First-principles data

crystal  symmetry  case  method  result  measured
fcc Ca  Fm-3m  -4.5% biaxial strain in the (001) plane  DFT (PBEsol)  density of states within about 0.2 eV of the Fermi level 1.251 states/eV per atom; mean Fermi velocity 3.374 10⁵ m/s; Drude plasma energy (mean over directions) 3.738 eV; Drude plasma energy (in the basal plane) 3.777 eV; Drude plasma energy (along c) 3.659 eV; resistivity times mean free path, ρλ (mean over directions) 13.36 10⁻¹⁶ Ω m²  -
SrAl2Ge2  P-3m1  -  WC  density of states within about 0.2 eV of the Fermi level 0.121 states/eV per atom  -
BaAgTeF  P4/nmm  -  r2SCAN meta-GGA  hole mass (harmonic mean over directions) 0.523 m_e  -
CsCl-type RhIn  -  -  r2SCAN meta-GGA  volume 16.4 Å³/atom  volume = 16.32 Å³/atom (diffraction)
ceria (cerium(IV) oxide)  Fm-3m  5 GPa  PBE0  calculated band gap 4.45 eV  CeO2 (fluorite, Fm-3m) at ambient pressure: band gap = 3.2 eV (single crystal, UV-visible absorption)
hcp Zn  P63/mmc  -  DFT (PBEsol)  resistivity from phonons at 300 K (in the basal plane) 5.203 μΩ cm; resistivity from phonons at 300 K (along c) 5.815 μΩ cm; electron-phonon coupling constant λ 0.390; electrons' mean free path at 300 K 18.42 nm  resistivity = 5.9 μΩ cm (hexagonal, single crystal, in the basal plane, 298 K), resistivity = 6.1 μΩ cm (single crystal, along c), electron–phonon coupling constant = 0.38 (by McMillan's formula, from Tc and Debye temperature, mu* = 0.1)
cubic zinc(II) sulfide  -  -  r2SCAN meta-GGA  volume 19.5 Å³/atom  volume = 19.09 Å³/atom (diffraction)
ZnGeN2  R-3m  +2.4% biaxial strain in the (0001) plane  DFT (PBE)  hole mass (harmonic mean over directions) 0.649 m_e; energy relative to the unstrained cell 15.78 meV/atom; mean in-plane stress, positive in tension 9.930 GPa  -
Nb2CSi  P-6m2  -  DFT (PBEsol)  volume 13.6 Å³/atom  -
B32 lithium aluminide  -  uniaxial [111] strain of +1.5%  PW91  volume 16.3 Å³/atom  -
rock-salt calcium sulphide  Fm-3m  -  DFT (PBE)  calculated smallest direct gap 3.119 eV  smallest direct gap = 5.3 eV
anti-CdCl2-type Cs2O  R-3m  at 4.5 GPa  mBJ  mean electron effective mass 0.55 m_e  -